OsPt4 (R-3m, rhombohedral), (10-11) surface, 4.8 Å slab / DFT-PBEsol / work function φ 5.65 eV
LaFeSi (P4/nmm, tetragonal), (100) surface, 10.1 Å slab / vdW-DF-C09 / work function φ 2.92 eV [experiment: LaFeSi (P4/nmm): work function = 3.2 eV (powder)]
ZrOs (Pm-3m, cubic), (110) surface, 11.6 Å slab / DFT (r2SCAN) / work function φ 4.39 eV
TiVO4 (Cmmm), (100) surface, 6.4 Å film / DFT (LDA) / work function φ 5.70 eV
C (R-3m, rhombohedral), 2D slab, 4 ML / LAK / work function φ 4.25 eV [experiment: C (P63/mmc): work function = 4.8 eV (film, 7 layers, Kelvin probe force microscopy in ultra-high vacuum)]
WC-type NbN, (11-20) surface, 8.8 Å slab / rev-vdW-DF2 / work function φ 4.35 eV [experiment: NbN (phase not stated): work function = 3.92 eV]
SrInAl2Sb (P3m1, trigonal), (11-20) surface, 9.0 Å slab / DFT-PBE / work function φ 3.28 eV
Na3Bi (Fm-3m, cubic), (110) surface, 16.1 Å slab / DFT (LDA) / work function φ 2.99 eV
MoRuN2 (P63/mmc, hexagonal), (11-20) surface, 5.8 Å slab / DFT-PBE / work function φ 4.36 eV
NbWS2Se2 (Cm, monoclinic), 2D slab, 1L / DFT (LDA) (remark: doubtful) / work function φ 5.82 eV
Nb2C (P-3m1), (10-10) surface, 10.8 Å film / DFT-PBEsol / work function φ 3.29 eV
CuSnO2 (P4mm, tetragonal), 2D slab, 3 ML / PBE+D3 (remark: doubtful) / work function φ 5.20 eV
TiCoSi (Pnma, orthorhombic), (001) surface, 10.3 Å slab / rev-vdW-DF2 / work function φ 3.74 eV
NiIn2 (I4/mcm, tetragonal), (101) surface, 10.3 Å slab / DFT (r2SCAN) / work function φ 4.32 eV
alpha-Cr, (110) surface, 10.1 Å slab / RPBE (remark: doubtful) / work function φ 4.66 eV [experiment: Cr (Im-3m): work function = 4.4 eV (photoelectric)]
ScAl2In3N6 (C2/m, monoclinic), (010) surface, 9.4 Å slab / vdW-DF2 / work function φ 4.94 eV
WMo4 (I4/m), (110) surface, 4.9 Å film / DFT (LDA) / work function φ 4.20 eV
TaSi2, (0001) film, about 9 Å thick, with Sn for the outermost Si / DFT (LDA) / work function φ 3.88 eV
MnP, (001)-oriented slab, approximately 9 Å thick, with As on the outermost P sites / DFT-PBE / work function φ 4.76 eV
FeYAsS (P4/nmm, tetragonal), (100) surface, 8.9 Å slab / DFT-PBEsol / work function φ 4.65 eV
Sn2PtSSe5, In substitutional on Sn (InSn) (next to 1 S and 5 Se) in a sheet, 25% In doping / DFT (r2SCAN) (remark: doubtful) / work function φ 6.18 eV
WGe2 (I4/mmm, tetragonal), (110) surface, 7.0 Å slab / DFT-PBE / work function φ 4.36 eV
Ag (Fm-3m), (311) surface, 12.5 Å film / RPBE+D3 / work function φ 4.05 eV [experiment: Ag (Fm-3m): work function = 4.26 eV (pure bulk)]
MoP2 (Cmc21, orthorhombic), (010) surface, 16.7 Å slab / DFT-PBE / work function φ 4.92 eV
alpha-AgF2, 2D slab, 1L / PBE+D3 / work function φ 7.43 eV
fcc Ti, (001) surface, 12.3 Å slab / WC / work function φ 4.10 eV [experiment: Ti (P63/mmc): work function = 4.1 eV (approximate value, photoelectric threshold)]
TiNbRu2 (Fm-3m, cubic), (110) surface, 8.7 Å slab / DFT-PBEsol / work function φ 4.55 eV
Pt3Zn, (111)-oriented slab, approximately 9 Å thick, with Ga on the outermost Zn sites / DFT-PBEsol / work function φ 5.17 eV
TiSi (Cmmm, orthorhombic), (100) surface, 7.2 Å slab / r²SCAN+rVV10 / work function φ 3.98 eV
NbBi (I41md, tetragonal), (110) surface, 4.1 Å slab / DFT-PBE / work function φ 4.28 eV
B33 ZrNi (Cmcm, orthorhombic), (001) surface, 6.1 Å slab / DFT-PBE / work function φ 3.81 eV
In2AsBi (P4mm, tetragonal), 2D slab, 2 ML / r²SCAN+D3(BJ) (remark: doubtful) / work function φ 4.17 eV